DFT results

- zinc blende gallium nitride (space group F4̄3m, no. 216): PBE longitudinal wave velocity of the polycrystalline aggregate 7.224 km/s, vt (polycrystal) 4.163 km/s, Debye temperature from elastic constants 605.1 K [lab value: GaN (P63mc): longitudinal speed of sound 7.8 km/s (from the single-crystal elastic constants), transverse speed of sound 4.444 km/s (single crystal, average of measured single-crystal elastic constants), Debye temperature 600 K (298 K)]